Simulation summary

## Ga₇P₃As₄ (R3), tellurium-for-arsenic substitution (site 2 of 2), on 1 of 8 sublattice sites
HSE06 results
calculated widest gap near the Fermi level: 1.713 eV
calculated gap between filled and empty levels: 0.000 eV

## ordered ZnS₀.₅Se₀.₅ (Cm), neutral selenium vacancy (site 2 of 4), periodic cell with 32 atoms
TPSSh results
calculated widest gap near the Fermi level: 2.459 eV
calculated gap between filled and empty levels: 2.459 eV

## BaAl₂S₂Se₂ (Cccm)
PBEsol0 results
calculated widest gap near the Fermi level: 5.001 eV
calculated gap between filled and empty levels: 5.001 eV

## SiO₂ (P6₃22)
r2SCAN+D3(BJ)-ATM results
calculated widest gap near the Fermi level: 6.196 eV
calculated gap between filled and empty levels: 6.196 eV
measured: SiO2 (P3221): optical gap = 9.65 eV (low-loss EELS onset)

## hexagonal HgO, iron-for-mercury substitution, on 1 of 12 sublattice sites
rVV10 results
remark: doubtful: the moment doesn't fit the electron count, so bands are partly filled on this k-mesh
calculated widest gap near the Fermi level: 0.209 eV
calculated gap between filled and empty levels: 0.000 eV
measured: undoped HgO (Pnma): band gap = 1.9 eV (powder)

## cubic BaSnO₃ (Pm-3m), molybdenum-for-tin substitution, on 1 of 7 sublattice sites
DSH results
remark: doubtful: the run may have ended in a false, metastable or unconverged electronic or spin state
calculated widest gap near the Fermi level: 2.086 eV
calculated gap between filled and empty levels: 0.000 eV
largest spin moment on one atom: 1.349 μB
measured: undoped BaSnO3 (cubic perovskite, Pm-3m): band gap = 2.99 eV (single crystal, 297 K, indirect, optical transmission)

## Ga₂Si₂O₇ (P2₁/c)
PBEsol results
calculated widest gap near the Fermi level: 3.777 eV
calculated gap between filled and empty levels: 3.777 eV

## BaRh2F12 (P-1)
PBE0-1/3 results
remark: doubtful
calculated widest gap near the Fermi level: 3.819 eV

## ordered SnS₁.₅Te₀.₅, neutral sulfur vacancy (site 1 of 2) in a sheet, periodic cell with 36 atoms
HISS results
calculated widest gap near the Fermi level: 0.798 eV
calculated gap between filled and empty levels: 0.798 eV

## Ba₂LaTaO₆ (C2/m)
r2SCAN0 results
calculated widest gap near the Fermi level: 6.196 eV
calculated gap between filled and empty levels: 6.196 eV

## NaBe4As3 (R-3m), neutral As vacancy (8-fold site), 32-atom cell
r2SCAN results
calculated widest gap near the Fermi level: 0.533 eV
calculated gap between filled and empty levels: 0.000 eV

## Al₆C₃N₂ (R-3m), cadmium-for-aluminum substitution (next to 1 C and 3 N), on 1 of 18 sublattice sites
r2SCAN results
calculated widest gap near the Fermi level: 0.871 eV
calculated gap between filled and empty levels: 0.000 eV

## Cs4HClBr2 (P2/m), I substituting for Cl, 1 in 4
HSEsol results
calculated widest gap near the Fermi level: 4.150 eV
calculated gap between filled and empty levels: 4.150 eV

## ordered Sn₀.₅Si₂.₅N₄ (Pm)
HSE06 results
calculated widest gap near the Fermi level: 4.648 eV
calculated gap between filled and empty levels: 4.648 eV

## K₃OBr (P4/mbm), neutral bromine vacancy, periodic cell with 30 atoms
evGW@r2SCAN results
remark: doubtful
calculated widest gap near the Fermi level: 1.827 eV

## TlSbP₂S₆ (P2₁), selenium-for-sulfur substitution (site 4 of 6), on 1 of 24 sublattice sites
GW (G0W0@r2SCAN) results
calculated widest gap near the Fermi level: 3.053 eV
calculated gap between filled and empty levels: 3.053 eV
measured: undoped TlSbP2S6 (P21): band gap = 2.34 eV (powder, diffuse reflectance)

## FrRb₂Au₃ (P4/mmm)
HSE06 results
calculated widest gap near the Fermi level: 0.576 eV
calculated gap between filled and empty levels: 0.576 eV

## CsNaTiO₃ (Cmcm), selenium-for-oxygen substitution (6-fold site), on 1 of 24 sublattice sites
HSE06 results
calculated widest gap near the Fermi level: 4.257 eV
calculated gap between filled and empty levels: 4.257 eV

## Mg2Zn3S4Se (I-4m2)
r2SCAN results
calculated widest gap near the Fermi level: 2.963 eV
calculated gap between filled and empty levels: 2.963 eV

## W2Mo2S7Te (Pm)
DD-RSH-CAM results
calculated widest gap near the Fermi level: 1.134 eV
calculated gap between filled and empty levels: 1.134 eV

## AgCuInGaSe₄ (I-4), cadmium-for-copper substitution, on 1 of 4 sublattice sites
HSE06 results
calculated widest gap near the Fermi level: 0.861 eV
calculated gap between filled and empty levels: 0.000 eV

## MgCdZn₂O₄ (R3m), tin-for-cadmium substitution, on 1 of 4 sublattice sites
r2SCAN results
calculated widest gap near the Fermi level: 0.955 eV
calculated gap between filled and empty levels: 0.955 eV

## AgNCO (P2₁/m), calcium-for-silver substitution, on 1 of 8 sublattice sites
optB88-vdW results
calculated widest gap near the Fermi level: 1.267 eV
calculated gap between filled and empty levels: 0.136 eV

## In₄AlP₂As₃ (P1)
HSE06 results
calculated widest gap near the Fermi level: 1.104 eV
calculated gap between filled and empty levels: 1.104 eV